First-principles data

## CrCoB8 (P2/m, No. 10)
r2SCAN results
maximum local moment m_max: 0.73 Bohr magnetons
saturation magnetisation μ_0M_s: 0.00 T
absolute value of the spin polarization at EF: 0.00 %
lowest energy among non-FM spin configurations, referenced to FM: -21 meV per magnetic atom

## NbVAl2 (P4/mmm, No. 123)
r2SCAN results
maximum local moment m_max: 1.21 Bohr magnetons
saturation magnetisation μ_0M_s: 0.00 T
absolute value of the spin polarization at EF: 0.00 %
lowest energy among non-FM spin configurations, referenced to FM: -67.2 meV per magnetic atom

## FeCoBe6 (Fm-3m, No. 225)
r2SCAN results
maximum local moment m_max: 2.08 Bohr magnetons
saturation magnetisation μ_0M_s: 0.61 T
absolute value of the spin polarization at EF: 14 %
lowest energy among non-FM spin configurations, referenced to FM: 16.9 meV per magnetic atom

## MnV2F6 (P42/mnm, No. 136)
r2SCAN+U results
maximum local moment m_max: 4.26 Bohr magnetons
saturation magnetisation μ_0M_s: 0.10 T
lowest energy among non-FM spin configurations, referenced to FM: -7 meV per magnetic atom

## MnAl3Sb3Se (R3m, No. 160)
HSE06 results
maximum local moment m_max: 4.48 Bohr magnetons
saturation magnetisation μ_0M_s: 0.00 T
lowest energy among non-FM spin configurations, referenced to FM: -22.1 meV per magnetic atom

## iron(III) vanadate-II
r2SCAN+U results
maximum local moment m_max: 3.99 Bohr magnetons
saturation magnetisation μ_0M_s: 0.00 T
lowest energy among non-FM spin configurations, referenced to FM: -23 meV per magnetic atom
experiment: FeVO4 (P-1): ordered moment 4.51 μB (for Fe, the largest of three sites, along the ellipse's major axis, at 2 K, by neutron diffraction)

## Li3Mn4CoNi4Ge4 (P-43m, No. 215)
r2SCAN results
maximum local moment m_max: 3.70 Bohr magnetons
saturation magnetisation μ_0M_s: 1.07 T
absolute value of the spin polarization at EF: 100 %
lowest energy among non-FM spin configurations, referenced to FM: 90 meV per magnetic atom

## Li2NbMoO6 (R3, No. 146)
r2SCAN results
remark: the magnetic order is undecided
maximum local moment m_max: 0.46 Bohr magnetons
saturation magnetisation μ_0M_s: 0.11 T
absolute value of the spin polarization at EF: 100 %
lowest energy among non-FM spin configurations, referenced to FM: 2 meV per magnetic atom

## VWSe2S2 (P-6m2, No. 187)
r2SCAN+rVV10 results
remark: the magnetic order is undecided
maximum local moment m_max: 0.99 Bohr magnetons
saturation magnetisation μ_0M_s: 0.10 T
lowest energy among non-FM spin configurations, referenced to FM: 0.0 meV per magnetic atom

## Fe4Ni6Pt3 (I-43m, No. 217)
r2SCAN results
maximum local moment m_max: 3.17 Bohr magnetons
saturation magnetisation μ_0M_s: 1.28 T
absolute value of the spin polarization at EF: 71 %
lowest energy among non-FM spin configurations, referenced to FM: 49 meV per magnetic atom

## BeFeF4 (Cmcm)
r2SCAN+rVV10 results
remark: the magnetic order is undecided
maximum local moment m_max: 3.40 Bohr magnetons
saturation magnetisation μ_0M_s: 0.69 T

## Ca6FeN5 (Pnma)
r2SCAN results
maximum local moment m_max: 2.16 Bohr magnetons
saturation magnetisation μ_0M_s: 0.00 T
lowest energy among non-FM spin configurations, referenced to FM: -3 meV per magnetic atom

## Ba2TaO4 (Pnma, No. 62)
r2SCAN results
remark: the magnetic order is undecided
maximum local moment m_max: 0.05 Bohr magnetons
saturation magnetisation μ_0M_s: 0.09 T
absolute value of the spin polarization at EF: 30 %

## ScCo4Cd (F-43m, No. 216)
r2SCAN results
maximum local moment m_max: 1.80 Bohr magnetons
saturation magnetisation μ_0M_s: 0.85 T
absolute value of the spin polarization at EF: 50 %
lowest energy among non-FM spin configurations, referenced to FM: 69 meV per magnetic atom

## Rb2Tl2HgMn5Te8 (Pccm, No. 49)
r2SCAN+rVV10 results
maximum local moment m_max: 4.31 Bohr magnetons
saturation magnetisation μ_0M_s: 0.00 T
lowest energy among non-FM spin configurations, referenced to FM: -213 meV per magnetic atom

## Ba3C (P63/mcm, No. 193)
r2SCAN+D3 results
maximum local moment m_max: 0.06 Bohr magnetons
saturation magnetisation μ_0M_s: 0.00 T
absolute value of the spin polarization at EF: 0.00 %

## Nb2V4O9 (P-3c1, No. 165)
r2SCANh results
maximum local moment m_max: 1.91 Bohr magnetons
saturation magnetisation μ_0M_s: 0.00 T

## Pb2MgMn2Se3Br4 (C2/m, No. 12)
r2SCAN+U+rVV10 results
maximum local moment m_max: 4.45 Bohr magnetons
saturation magnetisation μ_0M_s: 0.00 T
lowest energy among non-FM spin configurations, referenced to FM: -21 meV per magnetic atom

## Al3CrO6 (R3, No. 146)
r2SCAN results
maximum local moment m_max: 2.40 Bohr magnetons
saturation magnetisation μ_0M_s: 0.00 T
lowest energy among non-FM spin configurations, referenced to FM: -2 meV per magnetic atom

## LiCoGa2 (Fm-3m, No. 225)
r2SCAN+rVV10 results
remark: the magnetic order is undecided
maximum local moment m_max: 0.50 Bohr magnetons
saturation magnetisation μ_0M_s: 0.00 T
absolute value of the spin polarization at EF: 0.00 %
lowest energy among non-FM spin configurations, referenced to FM: -3 meV per magnetic atom

## t-lithium iron dioxide (Pna21, No. 33)
r2SCAN+U results
maximum local moment m_max: 3.71 Bohr magnetons
saturation magnetisation μ_0M_s: 0.00 T
lowest energy among non-FM spin configurations, referenced to FM: -252 meV per magnetic atom
experiment: LiFeO2 (tetragonal, I41/amd): ordered moment 4.5 μB (for Fe, 77 K)

## Mg6NiC3 (Ia-3, No. 206)
r2SCAN results
maximum local moment m_max: 0.62 Bohr magnetons
saturation magnetisation μ_0M_s: 0.15 T
absolute value of the spin polarization at EF: 100 %
lowest energy among non-FM spin configurations, referenced to FM: 63 meV per magnetic atom

## CaCo2 (Fd-3m, No. 227)
r2SCAN results
maximum local moment m_max: 1.82 Bohr magnetons
saturation magnetisation μ_0M_s: 0.71 T
absolute value of the spin polarization at EF: 62 %
lowest energy among non-FM spin configurations, referenced to FM: 61 meV per magnetic atom

## Co2H (P-3m1, No. 164)
r2SCAN results
maximum local moment m_max: 1.72 Bohr magnetons
saturation magnetisation μ_0M_s: 1.69 T
absolute value of the spin polarization at EF: 64 %
lowest energy among non-FM spin configurations, referenced to FM: 94 meV per magnetic atom

## LaCoN (P42/mmc, No. 131)
r2SCAN results
maximum local moment m_max: 1.41 Bohr magnetons
saturation magnetisation μ_0M_s: 0.00 T
absolute value of the spin polarization at EF: 0.00 %
lowest energy among non-FM spin configurations, referenced to FM: -8 meV per magnetic atom

## α-cobalt(II) metavanadate
r2SCAN+U results
maximum local moment m_max: 2.57 Bohr magnetons
saturation magnetisation μ_0M_s: 0.00 T
lowest energy among non-FM spin configurations, referenced to FM: -1 meV per magnetic atom
experiment: ordered moment 4.77 μB (for Co, including a large orbital part, at 4 K, by neutron diffraction, on a powder), saturation moment per atom 0.5 μB (powder, in a saturating field, 2 K, SQUID-VSM)

## Mn3FeBi4 (P-3m1, No. 164)
r2SCAN results
maximum local moment m_max: 4.17 Bohr magnetons
saturation magnetisation μ_0M_s: 0.92 T
absolute value of the spin polarization at EF: 5 %
lowest energy among non-FM spin configurations, referenced to FM: 45 meV per magnetic atom

## Lu7ThV5Re2OsB32 (Pm, No. 6)
r2SCAN results
maximum local moment m_max: 0.81 Bohr magnetons
saturation magnetisation μ_0M_s: 0.00 T
absolute value of the spin polarization at EF: 63 %

## CuPdO2 (Pmna, No. 53)
r2SCAN+U results
maximum local moment m_max: 0.61 Bohr magnetons
saturation magnetisation μ_0M_s: 0.00 T
lowest energy among non-FM spin configurations, referenced to FM: -30 meV per magnetic atom

## Cu6Cr3RhMo4O24 (C2/c, No. 15)
r2SCAN results
maximum local moment m_max: 2.21 Bohr magnetons
saturation magnetisation μ_0M_s: 0.09 T
lowest energy among non-FM spin configurations, referenced to FM: -16 meV per magnetic atom

## Mn2Al3 (I4/mmm)
r2SCAN results
maximum local moment m_max: 3.07 Bohr magnetons
saturation magnetisation μ_0M_s: 0.00 T
absolute value of the spin polarization at EF: 0.00 %
lowest energy among non-FM spin configurations, referenced to FM: -28 meV per magnetic atom

## MnNi2Pt (P4/mmm)
r2SCAN results
maximum local moment m_max: 3.73 Bohr magnetons
saturation magnetisation μ_0M_s: 1.26 T
absolute value of the spin polarization at EF: 16 %
lowest energy among non-FM spin configurations, referenced to FM: 74 meV per magnetic atom